Calculated properties

formula & space group & case & method & calculated E_g [eV] & measured \\
\hline
ordered AlP₀.₇₅As₀.₂₅ & R3m & +0.5% [11-20] uniaxial strain & WC & 1.11 & - \\
LaY5O9 & Cm & - & PW91 & 3.88 & - \\
1T-SnSSe & - & - & LAK & 1.34 & SnSSe (alloy, P-3m1): band gap 1.59 eV (nanostructure, diffuse reflectance) \\
ordered AlP₀.₅Sb₀.₅ & P3m1 & - & HSE06@PBE & 0.89 & - \\
beta-quartz GeO2 & P6222 & at 4 GPa & GGA-PBE & 3.57 & GeO2 (rutile, P42/mnm) at ambient pressure: band gap 4.6 eV \\
In2GaAl3N6 & Cm & -0.75% biaxial strain in the (001) plane & GGA-PBE & 1.44 & - \\
ordered Zn₀.₅Cd₀.₅Sc₂O₄ & F-43m & at the lattice parameters of ZnCdIn₄O₈ & r²SCAN & 3.34 & - \\
2H-silver aluminium oxide & - & - & r²SCAN & 1.82 & AgAlO2 (orthorhombic β, Pna21): band gap 2.95 eV \\